## IrSbTe [No. 31]
r2SCAN results
bulk modulus: 128 GPa

## MnIr4Al5 [No. 123]
SevenNet-0 (machine-learned potential) results
bulk modulus: 152 GPa

## TiMo5 [No. 65], at the lattice parameters of HfMo5
PET-OMat-S (machine-learned potential) results
bulk modulus: 186 GPa

## In2B4P3Sb3 [No. 156]
PET-OMAD-S (machine-learned potential) results
bulk modulus: 72 GPa

## Ru2NiPtSi2 [P4/mmm]
optB86b-vdW results
bulk modulus: 230 GPa

## wurtzite mercuric selenide
Stillinger-Weber (force field) results
bulk modulus: 52 GPa
experimental value: HgSe (F-43m): bulk modulus = 51.66 GPa (ultrasonic elastic constants)

## SrPdCl6 [No. 148]
HSE06 results
bulk modulus: 21 GPa

## Sn7Ge2Si5 [No. 160]
PET-OMAD-S (machine-learned potential) results
bulk modulus: 54 GPa

## Rh2Pd7 [No. 69]
SevenNet-l3i5 (machine-learned potential) results
bulk modulus: 178 GPa

## BaCa2Zn2CdSn [No. 160]
PET-OMAD-S (machine-learned potential) results
bulk modulus: 31 GPa

## Co2Cu3 [R-3m]
PET-OMat-S (machine-learned potential) results
bulk modulus: 161 GPa

## In3Ga2P3Sb2 [No. 44]
SevenNet-0 (machine-learned potential) results
bulk modulus: 47 GPa